First-principles data

HSE06 run on diamond cubic Si (Fd-3m, No. 227) finished: calculated band gap = 1.16 eV [measured: band gap = 1.12 eV (cubic, 298 K)]
GGA-PBE run on MoSi2-type Au2Al(001) surface, 4.4 Å film (remark: doubtful: it includes the strain energy of another functional's geometry) finished: surface energy = 0.92 J/m2
r²SCAN run on GeSiN2O(010) surface (Cm, No. 8), 4.5 Å film finished: calculated smallest direct gap = 1.236 eV
GGA-PBE run on Nb2CO(11-20) surface (P-6m2, No. 187), 6.0 Å film finished: surface energy = 2.45 J/m2
GGA-PBE run on Li10PNCl4 (Pm, No. 6) (remark: doubtful) finished: hole mass (harmonic mean over directions) = 0.812 m_e
optB86b-vdW run on ordered Ge0.375Si0.625 (P1, No. 1), In_Si (site 5 of 5), 1 in 20 (remark: doubtful: it includes the strain energy of another functional's geometry) finished: substitution energy = 1.33 eV
TPSS run on ordered SnS0.5Se1.5 (Cm, No. 8), atomically thin sheet, 1 layer (remark: doubtful) finished: ionization potential = 6.10 eV
GGA-PBE run on Hg2P3Cl(001) surface (C2/c, No. 15), 11.2 Å film finished: electron affinity = 4.76 eV
GGA-PBEsol run on GeHf2SnSi2N8 (Pm, No. 6) (remark: doubtful) finished: hole mass (harmonic mean over directions) = 1.584 m_e
GGA-PBEsol run on Mg6AuAg (P4/mmm, No. 123), neutral V_Au, 32-atom cell finished: mean outward shift of the defect site's first shell of neighbours = 0.068 Å, largest shift of a host atom = 0.149 Å
GGA-PBEsol run on wurtzite MgO(10-10) surface, 14.3 Å film finished: ionization potential = 5.46 eV [measured: MgO (Fm-3m): ionisation energy = 6.7 eV (MIES)]
GGA-PBE run on InGaAsSb (R3m), Si substituting for Ga, 1 in 7 finished: density of states within about 0.4 eV of the Fermi level = 0.158 states/eV per atom
PBE0 run on Mg2SiGeO6 (R3) finished: calculated band gap = 6.98 eV
SevenNet-l3i5+D3(BJ) (machine-learned potential) run on HfZrO4 (P21/m), (010) surface, 5.4 Å film finished: surface energy = 1.90 J/m2
LDA run on B2SbP (P-4m2) finished: volume = 14.2 Å³/atom
GGA-PBEsol run on C (R-3), (10-11) surface, 7.1 Å film, hydrogen-capped finished: electron affinity = 1.03 eV
GGA-PBE run on BaSr3Mg2P3Cl3 (Cm, No. 8) finished: electron effective mass = 0.32 m_e
HSE06@PBE run on ordered Ga0.5Al0.5As(11-20) surface (P3m1, No. 156), 6.1 Å film finished: ionization potential = 5.77 eV
r²SCAN run on orthorhombic PtSi(010) surface (Pnma, No. 62), 7.2 Å film finished: work function = 4.94 eV [measured: PtSi (Pnma): work function = 5.4 eV (approximate mid-value of reported values)]
PBE+D3 run on Ga3AlN2P2 (Cm), S substituting for N (next to 4 Ga), 1 in 8 finished: calculated widest gap near the Fermi level = 0.558 eV, calculated gap between filled and empty levels = 0.000 eV
GGA-PBE run on wurtzite CuCl (P63mc), (11-20) surface, 7.7 Å film finished: calculated smallest direct gap = 1.411 eV [measured: bulk CuCl (F-43m): band gap = 3.4 eV (4 K)]
GGA-PBE run on Li4SiCPN3 (Amm2) finished: electron effective mass = 0.62 m_e
GGA-PBE run on GaAlPSb (R3m) (remark: doubtful: the gap is so narrow that the bands may be inverted) finished: hole mass (harmonic mean over directions) = 0.133 m_e
HSEsol run on Sn2GeSeTe2 (P3m1, No. 156) finished: calculated band gap = 0.58 eV
r2SCAN+D3(BJ) run on GeAsSe, Ga_Ge (site 2 of 2) in a sheet, 1 in 8 (remark: doubtful) finished: net spin moment of the cell = 1 μB
PET-OMat-S (machine-learned potential) run on GaAlNP (P3m1, No. 156) finished: lowest optical phonon at the zone centre (negative if imaginary) = 121.3 cm⁻¹
GGA-PBE run on InGaAs2 (Amm2), neutral Ga vacancy (site 2 of 2), 32-atom cell, from the pure elements finished: formation energy = 3.17 eV
PET-OMat-S (machine-learned potential) run on NiAgCu2 (I-4m2, No. 119) (remark: without LO-TO splitting) finished: highest zone-center phonon = 235 cm-1
GGA-PBE run on Ta3B2 (P4/mbm, No. 127) finished: density of states within about 0.2 eV of the Fermi level = 0.282 states/eV per atom
HSE06@PBE run on In2O3, thin film exposing the (0001) face, about 10 Å thick finished: electron affinity = 4.92 eV
MACE-MPA-0 (machine-learned potential) run on BiSi2TaO8 (I-4m2, No. 119) (remark: without LO-TO splitting) finished: highest zone-center phonon = 996 cm-1
GGA-PBE run on Ag3SbSe3 (R3c, No. 161) finished: lattice constant a = 11.54 Å, lattice constant c = 9.459 Å